Calculated properties

When C2N2Te3 in No. 62 (under biaxial strain of +1.2% in the (100) plane) is calculated with r²SCAN+D3(BJ), the volume is 26 Å³ per atom.
We ran r²SCAN on Ag3Ta5 in No. 12 and found that its volume is 18 Å³ per atom.
We ran LDA on AlInAs2 in No. 156 and found that its volume is 25 Å³ per atom.
We ran HSE on Sr3Ir7Cu2 in R-3m (at 2.5 GPa) and found that its volume is 18 Å³ per atom.
We ran HSE on NiPdGe2 in No. 11 (3 GPa) and found that its volume is 14 Å³ per atom.
Experiment gives unstrained Ti2MgO5 (Cmcm) a volume of 11.37 Å³/atom (diffraction). When pseudobrookite Ti2MgO5 (under biaxial strain of -0.8% in the (010) plane) is calculated with rigid-ion Morse (force field), the volume is 12 Å³ per atom.
When SnPb4Se2Te3 in No. 44 is calculated with GGA-PBEsol, the volume is 31 Å³ per atom.
When BaCa2NP in P4/mmm (at 1.5 GPa) is calculated with OFR2, the volume is 23 Å³ per atom.
When AlGaBSb3 in No. 8 is calculated with r²SCAN, the volume is 25 Å³ per atom.
We ran GGA-PBEsol on VZrHf2O8 in No. 111 and found that its volume is 11 Å³ per atom.
We ran MACE-MPA-0 (machine-learned potential) on InSc3N4 in No. 15 and found that its volume is 12 Å³ per atom.
When HfAg3NaS4 in No. 46 is calculated with HSE, the volume is 25 Å³ per atom.